* Ba2ScTiO6 (space group #225): HSE (remark: doubtful: it includes the strain energy of another functional's geometry) ΔE_f -3.02 eV/atom
* SnCd4Se5 (space group I-4): MACE-MPA-0 (machine-learned potential) ΔE_f -0.53 eV/atom
* AgCd2GaTe4 (space group #31): GGA-PBEsol ΔE_f -0.29 eV/atom
* ordered In0.8Al0.2As0.4Sb0.6 (space group #44): HSE (remark: doubtful: it includes the strain energy of another functional's geometry) ΔE_f -0.28 eV/atom
* SrCuGa (space group #194): PET-OMAD-S (machine-learned potential) ΔE_f -0.26 eV/atom
* MgTiIrGa (space group #216): DFT-LDA ΔE_f -0.60 eV/atom
* MgBiO3 (space group #148): DFT-LDA (remark: doubtful: it includes the strain energy of another functional's geometry) ΔE_f -1.98 eV/atom
* Ta4As5P3 (space group P1): GGA-PBEsol ΔE_f -0.61 eV/atom
* CdSiSb2 (space group #122): r²SCAN ΔE_f 0.02 eV/atom
* potassium nitrate-III: GGA-PBEsol ΔE_f -1.12 eV/atom [lab value: KNO3 (Pnma): formation enthalpy -494.5 kJ/mol (298.15 K, National Bureau of Standards evaluation of thermochemical measurements)]
* KHSe (space group R3m): r²SCAN ΔE_f -0.83 eV/atom [lab value: KHSe (R-3m): formation enthalpy -35.9 kcal/mol (298 K)]
* Ru3Pd3Ge2Si (space group #174): r²SCAN ΔE_f -0.22 eV/atom
* Ca4Ag (space group #87): HSE ΔE_f -0.09 eV/atom
* CdZn2O3 (space group #36): TM (remark: doubtful: it includes the strain energy of another functional's geometry) ΔE_f -1.27 eV/atom
* Ba2ErSbO6 (space group Fm-3m): GGA-PBEsol ΔE_f -2.69 eV/atom
* BeMg4S5 (space group #119): r²SCAN+rVV10 ΔE_f -1.56 eV/atom